| crystal | space group | system | method | result | experimental value |
|---|---|---|---|---|---|
| Pt1 S1 Se1 | - | I$_{\mathrm{Se}}$ center in a sheet, sublattice concentration 1/12 | mBEEF | theoretical largest gap near E$_F$ 1.498 eV | - |
| ordered Sc$_{0.5}$Al$_{0.5}$N | Pmm2, #25 | V$_{\mathrm{N}}^{0}$ center (site 6 of 6), 48-site supercell | hybrid DFT (HSE06) | theoretical largest gap near E$_F$ 1.271 eV; theoretical occupied-unoccupied gap 0.000 eV | - |
| Cd1 O3 Zn2 | Cc, #9 | - | vdW-DF | theoretical largest gap near E$_F$ 0.528 eV; theoretical occupied-unoccupied gap 0.528 eV | - |
| Se6 Sn2 Te1 | - | 2D sheet | hybrid DFT (HSE06) | theoretical largest gap near E$_F$ 1.058 eV; theoretical occupied-unoccupied gap 1.058 eV | - |
| In2Ga2PAs3 | Pm | - | DD-r2SCANH | theoretical largest gap near E$_F$ 0.929 eV; theoretical occupied-unoccupied gap 0.929 eV | - |
| wolframite-type indium tantalate | - | P$_{\mathrm{O}}$ center (next to 1 In and 2 Ta), 6.25% P substitution | r2SCANh | theoretical largest gap near E$_F$ 1.765 eV; theoretical occupied-unoccupied gap 1.765 eV; total magnetization of the cell 1 Bohr magnetons; maximum local spin moment 0.340 Bohr magnetons | - |
| ordered In$_{0.375}$Ga$_{0.125}$Al$_{0.5}$N | R$\bar{3}$m, #166 | P$_{\mathrm{N}}$ center (next to 6 Al), 3.12% P substitution | hybrid DFT (HSE06) | theoretical largest gap near E$_F$ 2.190 eV; theoretical occupied-unoccupied gap 2.190 eV | - |
| Cs4 O5 Sb2 | Cm, #8 | V$_{\mathrm{O}}^{0}$ center (3-fold site), 44-site supercell | AM05 | theoretical largest gap near E$_F$ 1.600 eV; theoretical occupied-unoccupied gap 1.600 eV | - |
| K3TaSeTe3 | R3m | neutral Ta-on-Te antisite, 32-atom cell | r2SCAN0 | theoretical largest gap near E$_F$ 1.925 eV; theoretical occupied-unoccupied gap 1.925 eV; total magnetization of the cell 3 Bohr magnetons; maximum local spin moment 1.371 Bohr magnetons | - |
| As1 Ca1 Li1 | P4/nmm, #129 | As$_{\mathrm{Li}}^{0}$ center, 24-site supercell | TASK | theoretical largest gap near E$_F$ 1.049 eV; theoretical occupied-unoccupied gap 1.049 eV | - |
| Co1 Ir1 Si2 V2 | Pm, #6 | - | N12 | theoretical largest gap near E$_F$ 0.244 eV; theoretical occupied-unoccupied gap 0.244 eV | - |
| β-magnesium molybdate | C2/m, #12 | P$_{\mathrm{Mg}}$ center (site 1 of 2), 25% P substitution | B3LYP | theoretical largest gap near E$_F$ 2.164 eV; theoretical occupied-unoccupied gap 2.164 eV; total magnetization of the cell 1 Bohr magnetons | MgMoO4 (C2/m): optical gap = 4.97 eV (the energy at which the edge's Urbach tails converge, from 100 to 500 K, by optical absorption, on a single crystal) |